Calculated properties

According to PBE+D3, Rb₄ICl₃ in Pm3̄m has a ΔHf of -2.04 eV/atom. At the DFT-LDA level, rock-salt KCl in Fm-3m shows a νH of 0.292, a longitudinal wave velocity of the polycrystalline aggregate of 4.268 km/s, a speed of sound (shear waves, polycrystal) of 2.313 km/s and a θD from elastic constants of 252.5 K. In experiments on it, the Poisson's ratio is 0.273 (rock salt, single crystal, 298 K, Hill average of single-crystal elastic constants, ultrasonic pulse), the longitudinal speed of sound is 3.926 km/s (295 K, Voigt-Reuss-Hill average of measured elastic constants), the transverse speed of sound is 2.18 km/s (sylvite, isotropic polycrystalline average) and the Debye temperature is 230 K (low-temperature value).